DFT-PBEsol gives KLaTe2 (R-3m) (-2% uniaxial strain along [1-100]) a lattice parameter c of 24.34 Å, a mass density of 4.829 g/cm^3, a ⟨d_NN⟩ of 3.266 Å, a shortest K–neighbor distance in the first coordination shell of 3.493 Å, a distance from K to its farthest first-shell neighbor of 3.505 Å and a mean transverse normal strain of 0.616 %. When unstrained KLaTe2 (R-3m) is measured, a = 4.66, c = 24.41 Å.

DFT-r2SCAN predicts that Sm-type metallic lithium (ε_[0001] = -1%, uniaxial) has a near-Fermi-level density of states (DOS, window half-width ≈ 0.2 eV) of 0.458 states/eV per atom, an average Fermi velocity of 8.331 10⁵ m/s, a strain energy per atom of 0.508 meV atom⁻¹ and a uniaxial stress σ (positive in tension) of -0.201 GPa.

HSE06@PBE predicts that a sheet of CaZnCl4 has a calculated E_gap of 5.5 eV.

DFT (LDA) predicts that Ni6GeSi5 (Pmm2, no. 25) (biaxially strained by -3.6% in the (001) plane) has a calculated E_gap of 0.0 eV.